Simulation summary

Compound  Space group  expt.  Method  Volume [Å³/atom]
WBi3O7  P1, No. 1  -  r²SCAN+U  14.9
NbPdAgO4  Pmna, No. 53  -  r2SCAN  12.7
TaBF8  P21, No. 4  -  r²SCAN+rVV10  14.2
LiSr2BrO6  Fm-3m  -  r2SCAN  11.6
Hf3PtC2  Cmcm  -  r2SCAN  14.5
NiLa3BSe7  P63, No. 173  -  r2SCAN  24.3
Li2Y2Ge2Mo9O24  P3m1, No. 156  -  r²SCAN+rVV10  12.1
CoTe2  P-3m1  CoTe2 (Pnnm): volume = 21.60 Å³/atom (diffraction)  r2SCAN  23.2
CmOI  Pmmn, No. 59  -  r²SCAN+rVV10  28.4
CoGeNS2  P21/c  -  r²SCAN+rVV10  14.9
Bi2Ba3O7  I4/mmm, No. 139  -  r2SCAN  17.7
GeAs2S5  Pnna, No. 52  -  r²SCAN+rVV10  24.1
Ga2Mg2PN5  Imm2, No. 44  -  r²SCAN+rVV10  11.1
Ba14Rb6P6SI14  P-3, No. 147  -  r2SCAN  43.8
TaGa2Te5  P-1, No. 2  -  r²SCAN+rVV10  30.5
V3Al5Be4O16  Pm, No. 6  -  r²SCAN+U  8.7